First-principles data

| crystal | space group | system | functional | remark | result | observed |
|---|---|---|---|---|---|---|
| SnCdPb2Te4 | R3m, #160 | - | SCAN | - | calculated E_g (direct) 0.706 eV | - |
| SnMo2C | R3m, #160 | - | PET-OMAD-S (machine-learned potential) | - | volume per atom 14.4 Å^3/atom | - |
| WMoIrCu | Pmm2 | at 5 GPa | DFT (r2SCAN) | - | longest Ir–neighbour distance in the first coordination sphere 2.823 angstrom; relative volume change -1.656 % | - |
| Hg2SeS | P-4m2, #115 | - | HSEsol | - | volume per atom 26.8 Å^3/atom | - |
| tetragonal calcium titanium oxide | I4/mcm, #140 | - | evGW@r²SCAN | - | calculated energy gap 4.97 eV | CaTiO3 (Pnma): band gap 3.6 eV (approximate) |
| Pb4CaBa | Pnma, #62 | +4.5% equibiaxial strain in (010) | PET-OMat-S (machine-learned potential) | - | volume per atom 36.7 Å^3/atom | - |
| C18H8N4Te2 | C2/m, #12 | - | r²SCAN+D3(BJ) | - | near-Fermi-level density of states (DOS, window half-width ≈ 0.4 eV) 0.129 states/eV per atom | - |
| O2BrF | Cc, #9 | at a pressure of 1 GPa | HSE06+D3 | - | volume per atom 16.0 Å^3/atom | - |
| InSbSe4 | P-1, #2 | - | HSE06+D3(BJ) | doubtful: it includes the strain energy of another functional's geometry | formation enthalpy -0.24 eV per atom | - |
| Au7Ni2 | P-31m | - | DFT-PBEsol | - | near-Fermi-level density of states (DOS, window half-width ≈ 0.2 eV) 0.611 states/eV per atom | - |
| C10H12P2O4 | P-1 | - | DFT (LDA) | doubtful: it includes the strain energy of another functional's geometry | formation enthalpy -0.32 eV per atom | - |
| V2KBr6 | P-31m, #162 | ferromagnetically ordered | DFT (r2SCAN) | - | unit cell dimension a 6.734 angstrom; lattice parameter c 7.204 angstrom; density ρ 3.641 g/cm³; nearest-neighbor distance averaged over all atoms 2.666 angstrom | - |
| Zn2Hg2CdS5 | R3m, #160 | at a pressure of 4 GPa | DFT (r2SCAN) | - | hole effective mass (harmonic mean over directions) 0.330 m_e | - |
| Cu3Mo4 | Fmmm, #69 | - | DFT-PBEsol | - | lowest q = 0 optical phonon frequency ν_opt (minus sign if imaginary) 57.55 cm^-1 | - |
| CuAgCo2 | Cm, #8 | - | DFT (r2SCAN) | - | near-Fermi-level density of states (DOS, window half-width ≈ 0.4 eV) 0.598 states/eV per atom; near-E_F spin polarization -52.49 %; maximum site-projected spin moment 1.947 μB; ΔE relative to the P4mm configuration 7.357 meV atom⁻¹ | - |
| C2HgN2 | I-42d, #122 | - | rev-vdW-DF2 | doubtful: it relaxed to a cell whose proportions differ from the given one's by over 8% | volume per atom 21.6 Å^3/atom | volume 20.64 Å³/atom (diffraction) |
| RbI (rubidium iodide) | R3m, #160 | - | DFT-PBEsol | - | calculated E_g (direct) 3.692 eV | RbI (rocksalt, Fm-3m): band gap 6.0 eV (80 K, direct, Γ15(3/2)-Γ1 interband threshold, optical absorption) |
| Ga4Cu2S6IBr | P1, #1 | at a pressure of 3 GPa | DFT (LDA) | - | calculated E_g (direct) 1.158 eV | - |
| rosiaite (lead metaantimonate) | - | - | DFT-PBEsol | - | static k value 16.2 | - |
| NaAgRuCl6 | P312 | - | DFT (r2SCAN) | - | formation enthalpy -0.98 eV per atom | - |
| AlInTe2 | Cm, #8 | - | DFT (r2SCAN) | - | density ρ 5.020 g/cm³; nearest-neighbor distance averaged over all atoms 2.769 angstrom; unit cell dimension a 6.908 angstrom; length of lattice vector b 12.71 angstrom; lattice parameter c 6.897 angstrom; β (conventional cell) 119.9 degrees | - |
| BaSrCa4P2Bi2 | P4mm | P4mm order with 0% unlike pairs | hybrid DFT (HSE06) | - | ΔE relative to the I4mm configuration -2.795 meV atom⁻¹ | - |
| CrMoV2N4 | P-6m2, #187 | - | RPA@r²SCAN | - | formation enthalpy -0.77 eV per atom | - |
| Sc2Bi2BaO7 | R32, #155 | - | DFT (r2SCAN) | - | formation enthalpy -2.53 eV per atom | - |